Calculated properties

crystal  space group  case  theory  remark  result  experiment
Al2PSb  I-42d  -  HSE06  -  mean atomic volume 24 A^3/atom  -
ordered Al0.75In1.25O3  No. 44  -  PBEsol  -  bulk elastic modulus 164 GPa  -
N5Ta4  No. 87  point defect As_N (4-fold site), 1 in 20  PBEsol  -  density of states within about 0.4 eV of the Fermi energy 0.277 states/eV per atom  -
Heusler Co2GaMn  No. 225  point defect Zn_Mn, 1 in 8  PBEsol  -  energy of substitution 0.4 eV  -
scheelite-type uranous silicate  -  -  PBEsol+SOC  doubtful  calculated bandgap 0.0 eV  -
AsScSr(100) surface  No. 139  4.4 Å film  PBEsol  -  electron work function 2.8 eV  -
Cu2HgSe2SnTe2  No. 5  point defect In_Sn, 25% In  HSE06  -  density of states within about 0.4 eV of the Fermi energy 0.249 states/eV per atom  -
orthorhombic magnesium silicon nitride  -  point defect Au_Si, 25% Au  HSE06  doubtful: the cells may differ in a second way, such as a distortion that only some of them made, so their differences needn't come from the stated change  calculated largest spacing between adjacent energy levels near the Fermi level 2.344 eV; calculated HOMO-LUMO energy gap ΔE_HL 0.000 eV; total spin moment m_s of the cell 0.111 μ_B; maximum spin magnetic moment on a single atom 0.032 μ_B  undoped MgSiN2 (wurtzite-type superstructure, orthorhombic, Pna21): band gap 5.6 eV (powder, X-ray absorption and emission spectroscopy)
TiIrPt2  P4/mmm  -  HSE06  -  density of states within about 0.4 eV of the Fermi energy 0.411 states/eV per atom  -
cubic AlPt3  -  point defect Au_Pt, 1 in 24  r2SCAN  -  unit-cell parameter a 3.896 Å; mean dopant–neighbour distance over the 12 closest atoms 2.782 Å; ΔV_atom/V_atom 0.502 %  -
CoLi2S4Sn  No. 7  point defect Zn_Li (site 2 of 2), 1 in 8  HSE12s  -  calculated largest spacing between adjacent energy levels near the Fermi level 2.239 eV; calculated HOMO-LUMO energy gap ΔE_HL 0.398 eV; total spin moment m_s of the cell 11 μ_B; maximum spin magnetic moment on a single atom 2.697 μ_B  undoped CoLi2S4Sn (monoclinic, Pc): band gap 2.42 eV
GeLa5Sn2(010) surface  No. 55  6.3 Å film  r2SCAN  -  surface energy per unit area 0.9 J/m^2  -